Computed values

| Compound | Space group | Case | Functional | Remark | Result | experiment |
|---|---|---|---|---|---|---|
| HfAu4Zn | F-43m, no. 216 | - | DFT-LDA | doubtful: it includes the strain energy of another functional's geometry | E_form 0.0 eV/atom | - |
| ordered Ta1.75Nb0.25Au | I4mm, no. 107 | - | DFT (r2SCAN) | - | calculated energy gap 0.0 eV | - |
| Sc2TaC2 | C2/c, no. 15 | -1% isotropic strain within the (001) plane | PET-MAD-S 1.6 (machine-learned potential) | - | average volume per atom 14 Å³ per atom | - |
| Mn3Ge | Pm-3n, no. 223 | - | hybrid DFT (HSE06) | doubtful | total magnetic moment per atom 3.1 μB per atom | Mn3Ge (D0_22, I4/mmm): saturation moment per atom = 0.23 μB (298 K, composition Mn3.4Ge) |
| MgHg5S2Te4 | P3m1 | +1.2% biaxial strain in the (0001) plane | DFT (r2SCAN) | - | calculated energy gap 0.0 eV | - |
| wolframite-type nickel molybdate | P2/c, no. 13 | -3% isotropic strain within the (001) plane | hybrid DFT (HSE06) | - | calculated energy gap 2.8 eV | unstrained NiMoO4 (P2/c): band gap = 1.7 eV (polycrystal, 295 K, optical reflectance edge) |
| HfPdPtAl | F-43m, no. 216 | - | RPA@r2SCAN | - | E_form -1.0 eV/atom | - |
| A-site-ordered perovskite SrCu3Sn4O12 | - | - | DFT (PBEsol) | - | E_form -1.5 eV/atom | - |